crystal, symmetry, method, result, experiment
PbZrS3, Pnma, "r2SCAN, of the electrons alone, at long wavelengths", refractive index 3.282; optical birefringence 0.015, -
tetragonal CaPd2Ge2, "I4/mmm, tetragonal", r²SCAN, formation energy from the elements -0.73 eV atom⁻¹, -
CsCl-type OsAl, -, PBEsol, clean-limit coherence length 1448 nm; λ × mean-squared phonon energy 157 meV²; λL (clean limit) 28 nm; electron-phonon-coupling-weighted log-average phonon energy 14.5 meV, -
tetragonal PtSc2N2, "I4/mmm, tetragonal", "phonons alone in r2SCAN, at 300 K", "electron λ_mfp (300 K, r2SCAN) 45.2 nm", -
tetragonal AcSI, "P4/nmm, tetragonal", vdW-DF-cx, cell volume per atom 32.3 Å3/atom, -
monoclinic RbB2F7, "C2, monoclinic", r²SCAN, formation energy from the elements -3.14 eV atom⁻¹, -
BaSrB4C4, I422, r²SCAN, magnetization M 0.00 μB/atom, -
tetragonal YNi2Ge2, "I4/mmm, tetragonal", r2SCAN+rVV10, solar-weighted absorptance of a planar surface 44 %; plasmonic quality factor −ε1/ε2 at 633 nm 0.00; spectral reflectance at 633 nm 41 %, -
orthorhombic KCuS, "Pnma, orthorhombic", HSE06, calculated Eg 2.94 eV, -
monoclinic Li3Sr2I7, "C2/m, monoclinic", r2SCAN+rVV10, cell volume per atom 32.8 Å3/atom, -
CaAl2Si2-type BaCd2As2, P-3m1, HSE06, calculated Eg 0.98 eV, "band gap = 0.73 eV (powder, photoluminescence)"
trigonal Mg5Ti2Si2C, "P-3m1, trigonal", r²SCAN, magnetization M 0.00 μB/atom, -
rhombohedral Ca3O2(OH)2, "R-3m, rhombohedral", HSE06, calculated Eg 5.94 eV, -
tetragonal K2ScReO6, "P4mm, tetragonal", r²SCAN, electronic contribution to the dielectric constant 4.73; wavenumber of the softest optical phonon 134 cm^-1; maximum zone-center phonon frequency with LO-TO splitting 885 cm^-1; maximum principal refractive index n_max 2.19; max. principal BEC of Sc 5.64 e, -
Pd2Ga3, P-3m1, r²SCAN, "width of the energy window where the principal components of Re ε differ in sign 0.00 eV; chroma 2; L* value 80; a* -1; colour coordinate b* 2; minimum principal-axis plasma energy ħω_p,min 4.57 eV", -
GaAlSe3, Cmc21, "derived from a calculation of effective masses (r2SCAN on HSE06+D3's structure, without spin-orbit coupling)", mean intralayer effective mass of holes with the r²SCAN functional 1.62 m_e, -